1. In11Ni6La5 in Cmmm: DFT (r2SCAN) K_0 80 GPa
2. dicalcium ruthenate in Pbca: hybrid DFT (HSE06) heat of formation -2.23 eV/atom
3. In3AlO6 in R-3, interstitial P: the study of a defect (r²SCAN, against HSE06's band edges) ΔE_f of the defect at midgap under optimal growth conditions for its formation 1.85 eV, interstitial E_f at E_F = E_g/2 (elemental chemical potential) 0.45 eV
4. Al15Si8BiSe8 in C2: r²SCANh heat of formation -0.34 eV/atom
5. TiGeO4 in P-42_1m: DD-r²SCANH with spin-orbit coupling minimum direct energy gap less the fundamental gap with the dielectric-dependent hybrid DD-r²SCANH 0.00 eV
6. LiPt2Bi4 in R-3m: optB86b-vdW density 11.80 g cm⁻³, E_compound − E_competing phases 10 meV atom⁻¹, DOS at E_F 0.30 per eV per atom
7. δ′-Ti2N in I41/amd, (100) surface: DFT (r2SCAN) r²SCAN adsorption energy E_ads of molecularly adsorbed NH3 -0.95 eV
8. spinel cadmium cobaltite: r²SCAN+rVV10 calculated E_g 1.53 eV
9. Y3Si5 (001) in Fdd2: RPBE E_ad of N using RPBE -0.96 eV
10. Ti3Sm2Na2O10 (001) in I4/mmm: the study of adsorption in HSE06 (starting from r²SCAN's structures) CO adsorption energy (HSE06) -0.12 eV
11. Zn5K2As4 (100) in Cmcm: RPBE (remark: relaxed again to a volume 9% larger than its try's) E_ad of H using RPBE 0.37 eV
12. GaNpGe2 in P4/mmm: the Hubbard-I limit (on PBEsol, with multiplets scaled as the lanthanides' are) valence state of the f-block ion (Hubbard-I limit) 3, valence-band-to-f charge-transfer energy in the Hubbard-I approximation 3.5 eV
13. Gd3Sc2Al3O12 in Ia-3d: DFT (r2SCAN) density 5.78 g cm⁻³, E_compound − E_competing phases -13 meV atom⁻¹, cohesive energy of the solid 6.91 eV/atom; vs experiment: density 5.82 g/cm³ (garnet, single crystal)
14. GaFe4Mn (010) in P-1: DFT (r2SCAN) workfunction 4.08 eV
15. WTi3 (10-2) in P2_1/m: DFT (r2SCAN) workfunction 3.32 eV
16. Ba3ScCO3F7 in Cmcm: hybrid DFT (HSE06) calculated E_g 7.16 eV
17. AlIn3As4 in P-43m, Cu_i center: the study of a defect (r²SCAN+rVV10, against HSE06's band edges) ΔE_f of the defect at midgap under optimal growth conditions for its formation 0.96 eV, interstitial E_f at E_F = E_g/2 (elemental chemical potential) 0.96 eV
18. SrMg4Pd in Pmma: DFT (r2SCAN) density 3.23 g cm⁻³, E_compound − E_competing phases 3 meV atom⁻¹, cohesive energy of the solid 2.44 eV/atom, DOS at E_F 0.52 per eV per atom
19. Fe13Ge2 (71-1) in C2/m: DFT (r2SCAN) workfunction 4.70 eV
20. CrVO3 in R3c: r²SCAN+U+rVV10 G 106 GPa, modulus of elasticity 276 GPa
21. WCaF6 in R-3m: hybrid DFT (HSE06) V/N 18.8 A^3/atom
22. Bi3TlCs4 in P2_1/c: r²SCAN+rVV10 density 6.19 g cm⁻³, E_compound − E_competing phases 40 meV atom⁻¹, cohesive energy of the solid 2.10 eV/atom, DOS at E_F 0.11 per eV per atom
23. Ta2TiB2 (301) in P4/mbm: DFT (r2SCAN) workfunction 4.05 eV
24. Cd4TeS3 in R3m: r²SCAN+rVV10 V/N 27.2 A^3/atom
25. Ga3FeSc in Pm-3m, H_i center: DFT (r2SCAN) H–host binding energy for a single guest atom -0.41 eV, V(host + one H atom) − V(host) 2.1 Å3, change in total magnetic moment of the cell on adding one H atom 0.15 μ_B
26. Sr3CdO4 in Cmmm: r²SCAN+rVV10 magnetic moment per atom 0.00 μB/atom
27. filled β-Mn-type Ni2Mo3N: DFT (r2SCAN) V/N 12.0 A^3/atom; vs experiment: volume 12.17 Å³/atom (diffraction)
28. LaB2O4Cl in P-1: r²SCAN+rVV10 V/N 13.3 A^3/atom; vs experiment: volume 13.53 Å³/atom (diffraction)
29. Cu3Pt2Lu in P6/mmm: r²SCAN+rVV10 magnetic moment per atom 0.00 μB/atom
30. BiOS in Cmce: DFT (r2SCAN) V/N 18.3 A^3/atom
31. Au7Pd4Y in P-1: DFT (r2SCAN) V/N 17.2 A^3/atom
32. AgZn2InS4 in I-42m, neutral S vacancy, S-rich: r²SCAN+rVV10 defect formation energy 2.55 eV